First-principles data

When SiNCl in Pca2_1 is calculated with DFT-HSE06, the calculated band-gap energy is 6.97 eV.
We ran a calculation of effective masses (r2SCAN on HSE06's structure, without spin-orbit coupling) on Sc2(CN2)3 in R-3c and found that its conduction-band density of states effective mass is 8.35 m₀, its m*_DOS,h is 13.33 m₀, its average hole effective mass is 2.50 m₀, its smallest vertical gap to the next band up among states near the conduction band edge is 0.00 eV, its m*_e along the lightest axis is 0.96 m₀ and its effective electron mass m_n* in the direction of largest mass is 4.69 m₀.
We ran r2SCAN+rVV10 on In7AlAs8 in P3m1 and found that its E_form is -0.38 eV atom⁻¹.
We ran DFT-r2SCAN on Nd2Ru2Al2B in I4/mmm and found that its modulus of elasticity in shear is 70 GPa and its elastic modulus is 171 GPa.
We ran DFT-r2SCAN on Ag8Ru8O27 in C222 and found that its net magnetization is 0.00 Bohr magnetons per atom.
We ran r2SCAN+U on WO3 in Pna2_1 and found that its volume per atom is 15.1 Å3/atom. When WO3 (P21/c) is measured, the volume is 13.24 Å³/atom (diffraction).
When a Lu3As5O12(100) slab in P1 is calculated with DFT-r2SCAN (remark: may be polar), the surface energy is 0.72 J/m².
When Co2Ni3Te in P6_3/m is calculated with DFT-r2SCAN, the modulus of elasticity in shear is 59 GPa and the elastic modulus is 153 GPa.
When Sr4Se3S in Pm-3m is calculated with r2SCAN+rVV10, the calculated band-gap energy is 2.65 eV.
We ran r2SCAN+rVV10 on a Tl5Te3(213) slab in I4/mcm and found that its surface energy is 0.40 J/m².
When an Y2AgSi3(11-20) slab in P6/mmm is calculated with DFT-r2SCAN, the surface energy is 1.28 J/m².
When Mo4Ge3Si5 in P4/nmm is calculated with DFT-r2SCAN, the volume per atom is 14.0 Å3/atom.